With HSE06, we obtain for Mg4Ca3Sr (P4/mmm, tetragonal) (remark: doubtful: the k-mesh, or the interpolation on it, may be too coarse) an elastic modulus C44 of 22.58 GPa.
Calculations on AgRh2Ge (Fm-3m, cubic) with vdW-DF3-opt2 yield an elastic modulus C44 of 6.34 GPa, a Poisson's ratio from the Hill-averaged bulk and shear moduli of 0.464, a longitudinal wave speed c_L in a polycrystal of 4.398 km s⁻¹, a polycrystalline transverse sound velocity of 1.139 km s⁻¹ and a θ_D from the mean sound velocity of 158.3 K.
With SevenNet-l3i5 (machine-learned potential), we obtain for Mn2ZrP2 (I4/mmm, tetragonal) (remark: doubtful: it relaxed to a cell whose proportions differ from the given one's by over 8%) an elastic modulus C44 of 54.05 GPa, a Poisson's ratio from the Hill-averaged bulk and shear moduli of 0.372, a longitudinal wave speed c_L in a polycrystal of 6.512 km s⁻¹, a polycrystalline transverse sound velocity of 2.937 km s⁻¹ and a θ_D from the mean sound velocity of 411.6 K.
Calculations on YMnCuSb2 (I-4m2) with SevenNet-0 (machine-learned potential) (remark: not the ground state) yield an elastic modulus C44 of 5.01 GPa, a Poisson's ratio from the Hill-averaged bulk and shear moduli of 0.435, a longitudinal wave speed c_L in a polycrystal of 3.253 km s⁻¹, a polycrystalline transverse sound velocity of 1.099 km s⁻¹ and a θ_D from the mean sound velocity of 134.2 K.
With PET-OMAD-S (machine-learned potential), we obtain for TiNbGa2As2 (P4mm) (on the lattice of TiNbSi2As2) an elastic modulus C44 of 66.58 GPa, a Poisson's ratio from the Hill-averaged bulk and shear moduli of 0.300, a longitudinal wave speed c_L in a polycrystal of 5.763 km s⁻¹, a polycrystalline transverse sound velocity of 3.080 km s⁻¹ and a θ_D from the mean sound velocity of 409.9 K.
With MACE-MPA-0 (machine-learned potential), we obtain for Tl2MgCl2I2 (I4/mmm) (at 1.5 GPa) an elastic modulus C44 of 5.73 GPa, a Poisson's ratio from the Hill-averaged bulk and shear moduli of 0.342, a longitudinal wave speed c_L in a polycrystal of 2.747 km s⁻¹, a polycrystalline transverse sound velocity of 1.345 km s⁻¹ and a θ_D from the mean sound velocity of 142.7 K.
With PET-OMAD-S (machine-learned potential), we obtain for Mg2HgBN3 (I4/mmm) an elastic modulus C44 of 33.97 GPa and a Poisson's ratio from the Hill-averaged bulk and shear moduli of 0.366.
Calculations on PdSr3La (I4mm, tetragonal) with HSE03 yield an elastic modulus C44 of 11.56 GPa, a Poisson's ratio from the Hill-averaged bulk and shear moduli of 0.245, a longitudinal wave speed c_L in a polycrystal of 2.890 km s⁻¹, a polycrystalline transverse sound velocity of 1.680 km s⁻¹ and a θ_D from the mean sound velocity of 156.2 K.
With SevenNet-0 (machine-learned potential), we obtain for YCaB2S6 (R-3, rhombohedral) an elastic modulus C44 of 14.35 GPa, a Poisson's ratio from the Hill-averaged bulk and shear moduli of 0.375, a longitudinal wave speed c_L in a polycrystal of 4.913 km s⁻¹, a polycrystalline transverse sound velocity of 2.197 km s⁻¹ and a θ_D from the mean sound velocity of 259.5 K.
Calculations on Mn4Co8Pb3Si (R-3m) with PET-OMat-S (machine-learned potential) yield an elastic modulus C44 of 66.70 GPa, a Poisson's ratio from the Hill-averaged bulk and shear moduli of 0.308, a longitudinal wave speed c_L in a polycrystal of 4.889 km s⁻¹, a polycrystalline transverse sound velocity of 2.575 km s⁻¹ and a θ_D from the mean sound velocity of 361.0 K.
With MACE-MPA-0 (machine-learned potential), we obtain for Zn4RbP3 (R-3m, rhombohedral) an elastic modulus C44 of 18.27 GPa, a Poisson's ratio from the Hill-averaged bulk and shear moduli of 0.289, a longitudinal wave speed c_L in a polycrystal of 4.196 km s⁻¹, a polycrystalline transverse sound velocity of 2.287 km s⁻¹ and a θ_D from the mean sound velocity of 273.7 K.
Calculations on PdPt2La3Mg3 (P-62m, hexagonal) with PET-OMat-S (machine-learned potential) yield an elastic modulus C44 of 29.58 GPa, a Poisson's ratio from the Hill-averaged bulk and shear moduli of 0.348, a longitudinal wave speed c_L in a polycrystal of 3.511 km s⁻¹, a polycrystalline transverse sound velocity of 1.693 km s⁻¹ and a θ_D from the mean sound velocity of 196.7 K.
With SevenNet-0 (machine-learned potential), we obtain for VPd3 (P63/mmc) an elastic modulus C44 of 25.64 GPa, a Poisson's ratio from the Hill-averaged bulk and shear moduli of 0.391, a longitudinal wave speed c_L in a polycrystal of 4.633 km s⁻¹, a polycrystalline transverse sound velocity of 1.957 km s⁻¹ and a θ_D from the mean sound velocity of 268.1 K. In experiments on VPd3 (I4/mmm), the longitudinal speed of sound is 5.14 km/s (by ultrasonic measurement, on a polycrystal) and the transverse speed of sound is 2.66 km/s (by ultrasonic measurement, on a polycrystal).
With PET-OMAD-S (machine-learned potential), we obtain for AuCuTa6 (P4/mmm, tetragonal) an elastic modulus C44 of 67.82 GPa and a Poisson's ratio from the Hill-averaged bulk and shear moduli of 0.381.
With SevenNet-l3i5 (machine-learned potential), we obtain for NiNbTa (P4/nmm, tetragonal) an elastic modulus C44 of 43.65 GPa, a Poisson's ratio from the Hill-averaged bulk and shear moduli of 0.409, a longitudinal wave speed c_L in a polycrystal of 4.918 km s⁻¹, a polycrystalline transverse sound velocity of 1.933 km s⁻¹ and a θ_D from the mean sound velocity of 259.6 K.
Calculations on Hg2CdS2Se (R3m, rhombohedral) with PBEsol yield an elastic modulus C44 of 12.73 GPa, a Poisson's ratio from the Hill-averaged bulk and shear moduli of 0.377, a longitudinal wave speed c_L in a polycrystal of 3.351 km s⁻¹, a polycrystalline transverse sound velocity of 1.491 km s⁻¹ and a θ_D from the mean sound velocity of 168.2 K.
With Stillinger-Weber (force field), we obtain for Zn5STe4 (I-4, tetragonal) an elastic modulus C44 of 30.35 GPa, a Poisson's ratio from the Hill-averaged bulk and shear moduli of 0.330, a longitudinal wave speed c_L in a polycrystal of 4.401 km s⁻¹, a polycrystalline transverse sound velocity of 2.215 km s⁻¹ and a θ_D from the mean sound velocity of 248.0 K.
Calculations on Cu2ScCaGe2 (P-3m1, trigonal) with MACE-MPA-0 (machine-learned potential) yield an elastic modulus C44 of 35.53 GPa, a Poisson's ratio from the Hill-averaged bulk and shear moduli of 0.228, a longitudinal wave speed c_L in a polycrystal of 4.893 km s⁻¹, a polycrystalline transverse sound velocity of 2.905 km s⁻¹ and a θ_D from the mean sound velocity of 361.4 K.
Calculations on V4WTa5 (P4/mmm, tetragonal) with MACE-MPA-0 (machine-learned potential) yield an elastic modulus C44 of 33.76 GPa, a Poisson's ratio from the Hill-averaged bulk and shear moduli of 0.383, a longitudinal wave speed c_L in a polycrystal of 4.417 km s⁻¹, a polycrystalline transverse sound velocity of 1.923 km s⁻¹ and a θ_D from the mean sound velocity of 256.4 K.
Calculations on Sc3InN2 (P63/mmc) with PET-OMat-S (machine-learned potential) yield an elastic modulus C44 of 60.87 GPa, a Poisson's ratio from the Hill-averaged bulk and shear moduli of 0.212, a longitudinal wave speed c_L in a polycrystal of 6.490 km s⁻¹, a polycrystalline transverse sound velocity of 3.923 km s⁻¹ and a θ_D from the mean sound velocity of 519.2 K.
Calculations on BaPtPb3 (I4mm) with PBEsol yield an elastic modulus C44 of 13.76 GPa, a Poisson's ratio from the Hill-averaged bulk and shear moduli of 0.372, a longitudinal wave speed c_L in a polycrystal of 2.697 km s⁻¹, a polycrystalline transverse sound velocity of 1.219 km s⁻¹ and a θ_D from the mean sound velocity of 132.9 K.
With PET-OMat-S (machine-learned potential), we obtain for NiAuPd3Ag (P-6m2) an elastic modulus C44 of 8.67 GPa and a Poisson's ratio from the Hill-averaged bulk and shear moduli of 0.423.
With PET-OMat-S (machine-learned potential), we obtain for GaMgCr4 (P4/nmm, tetragonal) (on the lattice of Cr4AlGa) an elastic modulus C44 of 61.05 GPa, a Poisson's ratio from the Hill-averaged bulk and shear moduli of 0.311, a longitudinal wave speed c_L in a polycrystal of 6.435 km s⁻¹, a polycrystalline transverse sound velocity of 3.370 km s⁻¹ and a θ_D from the mean sound velocity of 481.5 K.
Calculations on SrIn2CdCl6 (R3) with PET-OMAD-S (machine-learned potential) yield an elastic modulus C44 of 8.28 GPa, a Poisson's ratio from the Hill-averaged bulk and shear moduli of 0.383, a longitudinal wave speed c_L in a polycrystal of 2.883 km s⁻¹, a polycrystalline transverse sound velocity of 1.257 km s⁻¹ and a θ_D from the mean sound velocity of 136.6 K.